First-principles data

Q: What does DFT (LDA) give for monoclinic SnGe2Se3 (space group Cm, No. 8) (remark: doubtful: it includes the strain energy of another functional's geometry)?
A: The E_f is -0.29 eV/atom.

Q: What does SevenNet-0 (machine-learned potential) give for trigonal GeSi3 (space group P3m1, No. 156)?
A: The atomic volume is 21.3 A^3/atom.

Task: estimate the DFT-PBE result for a sheet of BP (space group P63/mmc) (3 layers).
Answer: computed lowest direct bandgap 0.216 eV
Experimentally, BP (F-43m) has a smallest direct gap of 4.25 eV (film, photo- and electroreflectance).

Task: estimate the DFT-PBEsol result for the (1 0 0) face of orthorhombic Zn3S2Se (space group Imm2, No. 44) (5.8 Å thick).
Answer: surface formation energy 0.52 J m-2

Task: estimate the PET-MAD-S 1.6 (machine-learned potential) result for a neutral interstitial H atom in trigonal Ga3AsSb2 (space group P3m1, No. 156) (24 atoms per supercell, pure elements as reference).
Answer: defect formation energy 1.13 eV

Q: What does DFT (LDA) give for tetragonal Th2SiGeO8 (space group I-4m2, No. 119)?
A: The atomic volume is 13.6 A^3/atom.

Task: estimate the DFT-PBEsol result for rhombohedral CoNiSi4 (space group R-3m, No. 166).
Answer: E_f -0.54 eV/atom

Q: What does DFT-r2SCAN give for a sheet of As2S3?
A: The valence band maximum below the vacuum level is 6.26 eV.

Task: estimate the PET-MAD-S 1.6+D3(BJ) (machine-learned potential) result for demicheleite-(Cl) (BiSCl).
Answer: E_f -0.88 eV/atom
Measurements on it find a formation enthalpy of -207.5 kJ/mol (powder, 298 K, decomposition pressure measurements).

Task: estimate the DFT-PBEsol result for trigonal In2Ga9GeAs12 (space group P3m1, No. 156) (pair in the middle configuration) (remark: doubtful).
Answer: net μ_spin per cell 0.104 μ_B and maximum local spin moment 0.006 μ_B

Q: What does SevenNet-l3i5 (machine-learned potential) give for rhombohedral LaAgF4 (space group R-3m, No. 166)?
A: The lowest optical phonon frequency at Γ (imaginary shown as negative) is 45.51 1/cm.

Task: estimate the DFT-PBE result for Ta on the vanadium site in cubic VFeCoGe (space group F-43m, No. 216) (1/8 substitution) (remark: doubtful: the average over energy may be far from the value at the Fermi level itself, and can even change the other way).
Answer: spin polarization P close to the Fermi level 52.84 %

Task: estimate the DFT-r2SCAN result for the (11-20) face of trigonal Ag2F (space group P-3m1, No. 164) (4.3 Å thick) (remark: doubtful: it includes the strain energy of another functional's geometry).
Answer: surface formation energy 0.81 J m-2

Q: What does DFT-PBE give for the (010) surface of AuIn2Sn2 (space group Fmm2) (9.7 Å film) (remark: doubtful: it includes the strain energy of another functional's geometry)?
A: The surface formation energy is 0.25 J m-2.

Task: estimate the DFT (LDA) result for N substituting for C (site 2 of 3) in TaTi4C5 (space group R-3m) (20% N).
Answer: density of states N(E) averaged over approximately E_F ± 0.4 eV 0.284 states/eV per atom

Q: What does CHGNet 0.3.0 (machine-learned potential) give for the (101) surface of tetragonal BaFe2As2 (space group I4/mmm) (7.6 Å film)?
A: The surface formation energy is 0.43 J m-2.

Q: What does DFT-PBE give for F on the O site in cuprite (Cu2O) (1/8 substitution)?
A: The substitution energy E_sub is 1.10 eV.

Task: estimate the PW91 result for rhombohedral LiSr3IrO6 (space group R-3c, No. 167) (remark: doubtful: it includes the strain energy of another functional's geometry).
Answer: E_f -2.21 eV/atom

Task: estimate the PET-MAD-S 1.6 (machine-learned potential) result for Sb substituting for Si in Pt2Si (space group I4/mmm) (1 in 8) (remark: doubtful).
Answer: substitution energy E_sub 2.10 eV

Q: What does PW91 give for a (10-10) film of Ag (t ≈ 10 Å, outermost Ag atoms replaced with Au)?
A: The vacuum work function is 4.89 eV.

Task: estimate the rev-vdW-DF2 result for trigonal Pt3TeSe5 (space group P3m1, No. 156).
Answer: density of states N(E) averaged over approximately E_F ± 0.4 eV 0.341 states/eV per atom

Task: estimate the DFT-r2SCAN result for a sheet of rhombohedral SnBiSbTe4 (space group R3m, No. 160) (1L nanosheet) (remark: doubtful: it includes the strain energy of another functional's geometry).
Answer: E_f -0.21 eV/atom

Task: estimate the rev-vdW-DF2 result for a sheet of rhombohedral FeCl2 (space group R-3m, No. 166) (2L).
Answer: vacuum work function 5.69 eV

Q: What does AM05 give for a neutral Au vacancy in Au (space group Fm-3m) (27-atom cell) (remark: doubtful: the k-mesh, or the interpolation on it, may be too coarse)?
A: The density of states N(E) averaged over approximately E_F ± 0.4 eV is 0.346 states/eV per atom.

Task: estimate the DFT-r2SCAN result for As on the S site in wurtzite MgS (dopant: As, 6.25%).
Answer: lattice constant a 4.058 Å, unit-cell edge length c 6.418 Å, average of the 4 shortest interatomic distances from the doping site 2.597 Å and relative change in volume per atom 1.296 %

Task: estimate the DFT-HSE06 result for the neutral W vacancy in hexagonal WMoS2Te2 (space group P-6m2, No. 187) (24-site supercell) (remark: doubtful: the moment doesn't fit the electron count, so bands are partly filled on this k-mesh).
Answer: computed gap between the highest occupied and lowest unoccupied levels 0.000 eV, net μ_spin per cell 1 μ_B and maximum local spin moment 0.077 μ_B

Task: estimate the PBE+rVV10L result for Ge.
Answer: density of states N(E) averaged over approximately E_F ± 0.2 eV 0.017 states/eV per atom

Task: estimate the PBE+D3(BJ) result for a sheet of monoclinic Sn5S7Se3 (space group Cm, No. 8) (1L nanosheet) (remark: doubtful).
Answer: effective mass of electrons 0.36 m0

Task: estimate the DFT-PBE result for P on the Ge site in a sheet of Al2GeI2 (1/7 substitution).
Answer: vacuum work function 4.57 eV

Q: What does PET-MAD-S 1.6 (machine-learned potential) give for rhombohedral Cd3Hg2S3Se2 (space group R3m, No. 160)?
A: The atomic volume is 27.0 A^3/atom.

Task: estimate the PBE+D3(BJ) result for the (0 0 1) face of orthorhombic SrCuO2 (5.9 Å thick).
Answer: density of states N(E) averaged over approximately E_F ± 0.2 eV 0.722 states/eV per atom

Q: What does DFT (LDA) give for monoclinic InGaSe2 (space group Pm, No. 6)?
A: The computed lowest direct bandgap is 0.234 eV.